Compound  Symmetry  System  experimental value  Functional  Remark  Average volume per atom [Å^3/atom]
CuIrAs2I2  P2_1/c  at 4 gigapascals  -  DFT-LDA  -  19.9
B4NPAs2  R3m  -  -  DFT (PBEsol)  -  11.2
LaLiSb2  P4/nmm  biaxial ε∥ = -1.5%, (001) plane  -  DFT (PBEsol)  -  25.4
Al4Se3S  P3m1  -  -  PBE+D3  -  24.3
InGaSb2  P3m1  at 0.5 GPa  -  PET-OMat-S (machine-learned potential)  -  33.0
Ba2TiSnO6  Amm2  +1.6% uniaxial strain along [001]  -  rigid-ion Morse (force field)  doubtful  13.6
As2STe2  R3m  -  -  PBE+D3(BJ)  -  24.0
antifluorite Rb2Te  Fm-3m  -  -  DFT (PBEsol)  -  50.1
Zr2Hf3N5  R-3m  uniaxial strain ∥ [010]: +1.5%  -  DFT (PBE)  -  11.9
KAs2  Fd-3m  -  -  DFT (PBEsol)  -  23.3
FeSc2O3S  P-6m2  AFM stacking of FM (10-10) layers  -  DFT (PBEsol)  -  13.9
SnSi4C5  P3m1  -  -  GFN1-xTB (tight binding)  -  11.7
SnZrS4  P-3m1  -  -  PBE+D3(BJ)  -  22.1
tetragonal YNbO4  I41/a  -  YNbO4 (C2/c): volume 12.36 Å³/atom (diffraction)  DFT (PBE)  -  12.7
CrKSe2  R-3m  -  -  DFT (PBE)  -  23.8
C40 TaSi2  P6_422  uniaxial strain ∥ [1-100]: +3%  unstrained TaSi2 (P6422): volume 14.47 Å³/atom (diffraction)  r2SCAN meta-GGA  -  14.7